Computed values

Q: What does r2SCAN+D3(BJ)-ATM give for Na3AuO2 in P42/mnm?
A: The volume is 17.4 Å³/atom.
As measured, it has a volume of 17.97 Å³/atom (diffraction).

Task: estimate the PET-MAD-S 1.6 (machine-learned potential) result for InGa3N2Sb2 in R3m, No. 160.
Answer: volume 20.5 Å³/atom

Q: What does HSE give for KFeAgF6 in C2, No. 5?
A: The volume is 17.2 Å³/atom.

Task: estimate the r²SCAN result for AlGe2Sb in I-42d, No. 122.
Answer: volume 26.4 Å³/atom

Task: estimate the GGA-PBEsol result for Ba4Na4Se3SF4 in I4mm.
Answer: volume 23.2 Å³/atom

Task: estimate the GGA-PBEsol result for CsCN5O2 in Cc.
Answer: volume 16.8 Å³/atom

Task: estimate the PET-OMAD-S (machine-learned potential) result for CdSn4Te5 in I4.
Answer: volume 30.1 Å³/atom

Q: What does HSEsol give for nickel pyrovanadate in C2/c, No. 15 (remark: not the ground state)?
A: The volume is 12.9 Å³/atom.
Experimentally, Ni2V2O7 (P21/c) has a volume of 11.33 Å³/atom (diffraction).

Q: What does GGA-PBEsol give for Fe3Pt4Ni4 in Immm?
A: The volume is 12.5 Å³/atom.

Q: What does LDA give for AgIn2BiTe2 in I-4m2, No. 119?
A: The volume is 33.9 Å³/atom.

Task: estimate the LDA result for CrAl3 in P6_3/mmc, No. 194.
Answer: volume 13.8 Å³/atom

Q: What does MACE-MPA-0 (machine-learned potential) give for Ba2Pb2Ta3NbO12 in I4mm, No. 107?
A: The volume is 14.0 Å³/atom.

Q: What does SevenNet-0 (machine-learned potential) give for Mg4MoW3N8 in Imm2, No. 44?
A: The volume is 9.9 Å³/atom.

Q: What does GGA-PBEsol give for Ba2CN2Br2 in C2/m, No. 12?
A: The volume is 25.8 Å³/atom.

Q: What does GGA-PBEsol give for ZnHg2SeTe2 in C2, No. 5 (remark: doubtful: it relaxed to a cell whose proportions differ from the given one's by over 8%)?
A: The volume is 27.1 Å³/atom.

Task: estimate the PET-OMAD-S (machine-learned potential) result for Si4C in R-3m, No. 166.
Answer: volume 15.7 Å³/atom

Q: What does r²SCAN give for SrCuO4 in P-1, No. 2?
A: The volume is 13.0 Å³/atom.

Task: estimate the GGA-PBEsol result for ordered Cs0.25Rb0.75Au in R-3m, No. 166.
Answer: volume 33.5 Å³/atom

Task: estimate the r²SCAN result for Cu3Al in P6_3/mmc, No. 194.
Answer: volume 12.1 Å³/atom

Q: What does PET-OMAD-S (machine-learned potential) give for InAl3PAs3 in R3m?
A: The volume is 23.5 Å³/atom.

Task: estimate the GGA-PBEsol result for Mg2Zn4GeO8 in I4/mmm, No. 139.
Answer: volume 10.2 Å³/atom

Q: What does GGA-PBEsol give for ZrTiZnGa in F222?
A: The volume is 16.5 Å³/atom.

Q: What does rev-vdW-DF2 give for Ti3Se2S3Te in P1?
A: The volume is 21.3 Å³/atom.

Task: estimate the r²SCAN result for TiV3C2As2 in Cm, No. 8.
Answer: volume 12.1 Å³/atom